crystal, symmetry, system, functional, result, experimental value
(001) alpha-Fe surface, -, 9.9 Å thick, PBE, work function 3.88 eV, work function = 4.67 eV ((001) face)
hexagonal Cu3Sn, P6_3/mmc, -, PBE, volume 14.6 Å³/atom, "Cu3Sn (Cmcm): volume = 14.29 Å³/atom (293 K, diffraction)"